Simulation summary

* Hf2Rh (I4/mcm), +1% biaxial strain in the (100) plane: PBEsol cell volume per atom 19.1 Å³/atom
* AgCo₃Nb₂ (R3̄m): PBE cell volume per atom 14.3 Å³/atom
* Cr2NF2Cl (Pmmm): PBEsol cell volume per atom 12.1 Å³/atom
* ordered In₀.₅Al₀.₅Sb (P4̄m2), -2.25% (001) biaxial strain: MACE-MPA-0 (machine-learned potential) cell volume per atom 32.2 Å³/atom
* C₂InLa₆Mg (P4/mmm): PBEsol cell volume per atom 27.9 Å³/atom
* titanium orthosilicate (Cmmm), at a pressure of 5 GPa: rigid-ion Morse (force field) cell volume per atom 9.2 Å³/atom
* wurtzite indium phosphide: GFN1-xTB (tight binding) cell volume per atom 26.7 Å³/atom [experiment: InP (F-43m): volume = 25.03 Å³/atom (diffraction)]
* S₂ScTl (P6₃/mmc), -1.2% (101̄0) biaxial strain: PET-OMat-S (machine-learned potential) cell volume per atom 23.2 Å³/atom
* monoclinic indium monoselenide, +1.2% (001) biaxial strain: r2SCAN+rVV10 cell volume per atom 26.7 Å³/atom
* CuGaSi (P4/nmm): PET-OMat-S (machine-learned potential) cell volume per atom 16.1 Å³/atom
* Al₂GaO₆Sc (R3), +4.5% (0001) biaxial strain: PBEsol cell volume per atom 10.2 Å³/atom
* GST (Cm), +1.5% strain applied along the [001] axis: PBE cell volume per atom 32.5 Å³/atom
* C₂ScTlZn (P4̄m2): PET-OMAD-S (machine-learned potential) cell volume per atom 16.2 Å³/atom
* YPb3 (Pm-3m): r2SCAN+rVV10 cell volume per atom 28.3 Å³/atom [experiment: volume = 28.05 Å³/atom (diffraction)]
* wurtzite BAs (P63mc), +2.4% biaxial strain in the (0001) plane: GFN1-xTB (tight binding) cell volume per atom 13.6 Å³/atom [experiment: unstrained BAs (F-43m): volume = 13.63 Å³/atom (diffraction)]
* RuS₄Ti (Cmmm), at a pressure of 2.5 GPa: PBE cell volume per atom 18.3 Å³/atom
* Ga₂NSb (P4̄m2): PBE cell volume per atom 19.6 Å³/atom
* Co₂PdPt (Pmmm), ↑↓↑↓ spin stacking of (110) planes: PBE cell volume per atom 13.4 Å³/atom
* Co₃Ti₂V (P3m1), at a pressure of 6 GPa: SevenNet-0 (machine-learned potential) cell volume per atom 12.5 Å³/atom
* B2 CoFe (Pm-3m), +1.6% uniaxial strain along [001]: PBE cell volume per atom 11.6 Å³/atom [experiment: unstrained CoFe (Pm-3m): volume = 11.66 Å³/atom (diffraction)]
* N₃V₂Zr (Immm): PBEsol cell volume per atom 9.7 Å³/atom
* C₈CoMnTa₆ (C2/m), +2% (100) biaxial strain: MACE-MPA-0 (machine-learned potential) cell volume per atom 10.4 Å³/atom
* ordered Cu₃Sn₀.₅Ge₀.₅ (Pmm2): r2SCAN cell volume per atom 13.2 Å³/atom
* hafnium oxide (P3̄m1): rev-vdW-DF2 cell volume per atom 13.7 Å³/atom [experiment: HfO2 (P21/c): volume = 11.53 Å³/atom (diffraction)]
* MgSeO4 (Cmcm): PBE cell volume per atom 12.7 Å³/atom
* Ge₂SrZn₂ (I4/mmm), +2% (001) biaxial strain: SevenNet-0 (machine-learned potential) cell volume per atom 21.4 Å³/atom
* Al₃MnO₆ (R3): PBE cell volume per atom 9.2 Å³/atom
* O₆Sr₂TeZn (C2/m), +0.75% (001) biaxial strain: PBEsol cell volume per atom 12.7 Å³/atom
* Mn₅O₈Zn (F4̄3m): PBE+U cell volume per atom 11.6 Å³/atom
* MnSe₄SrTi (Imma), -3% (001) biaxial strain: PET-OMat-S (machine-learned potential) cell volume per atom 25.5 Å³/atom
* Cs₂F₆MoNa (Fm3̄m), +2.4% (111) biaxial strain: r2SCAN cell volume per atom 17.8 Å³/atom
* InNTi₂ (P6₃/mmc): PBEsol cell volume per atom 14.0 Å³/atom